Simulation summary

DFT-r2SCAN run on Y4Si3H4Br4F10 in C2/m finished: calculated Kane energy of the transition across the least direct gap = 4.77 eV
r²SCANh run on LaSbS3 in P21/c finished: static dielectric constant = 22
r²SCAN+rVV10 run on MgAl2Ge2 in P-3m1 finished: density = 3.81 g/cm³, energy above competing phases = -26 meV/atom, cohesive energy = 3.62 eV/atom, states at Fermi level = 0.10 per eV per atom
r²SCAN+D4 run on Li3Se4 in C2/m finished: volume = 22 Å³ per atom
r²SCAN+rVV10 run on Bi2PbTe2Se2 in R-3m finished: volume = 32 Å³ per atom
r²SCAN+rVV10 run on stannic selenide (SnSe2) in P42/nmc finished: volume = 29 Å³ per atom; vs experiment: SnSe2 (P-3m1): volume = 25.73 Å³/atom (diffraction)
r²SCAN+U run on VZr11O24 in P1 finished: bulk modulus = 204 GPa
DFT-r2SCAN run on CuPd5Mg3 in I4mm, spin-orbit: if heavy finished: resistivity at 300 K of a square wire 8 nm wide in r2SCAN, with any correction for spin-orbit coupling = 20.5 μΩ cm
DFT-HSE06 run on BaPbLa2Ga2O8 in P21, temperature: 300 finished: lattice thermal conductivity in HSE06 at 300 K in the best direction = 1.75 W/(m K), mean lattice thermal conductivity with one isotope of each element at 300 K by the Boltzmann equation in HSE06 = 1.63 W/(m K), share of the heat-carrying phonons' scattering that is by four-phonon collisions at 300 K by the Boltzmann equation in HSE06 = 7.1 %, free path beyond which half of the heat is carried at 300 K by the Boltzmann equation in HSE06 = 32.0 nm, lattice thermal conductivity along a at 300 K by the Boltzmann equation in HSE06 = 1.62 W/(m K), lattice thermal conductivity along b at 300 K by the Boltzmann equation in HSE06 = 1.56 W/(m K)
DFT-r2SCAN run on K2Na2Ta3WO12 in R3m finished: formation energy = -2.7 eV per atom
r²SCAN+rVV10 run on BeBaI4 in Pnma finished: density = 4.48 g/cm³, energy above competing phases = 36 meV/atom, cohesive energy = 3.30 eV/atom
r²SCAN+rVV10 run on ZnTl2SiTe4 in I-42m finished: magnetic moment = 0.0 μB per atom
DFT-HSE06 run on alpha-Ga2O3 in R-3c finished: magnetic moment = 0.0 μB per atom
r²SCAN, for the best-conducting or the mean polarisation run on K2MgSb in P4/nmm finished: photon energy at which transitions between bands give an ε2 of 1 for the best-conducting or the mean polarisation = 1.60 eV, energy of the lowest plasmon for the best-conducting or the mean polarisation = 1.07 eV
DFT-r2SCAN run on MgCoIn in P42/mmc, (100) surface finished: surface energy = 1.1 J/m²
r²SCAN+rVV10 run on Mo2NbHg2KTe2Se4 in C2 finished: volume = 24 Å³ per atom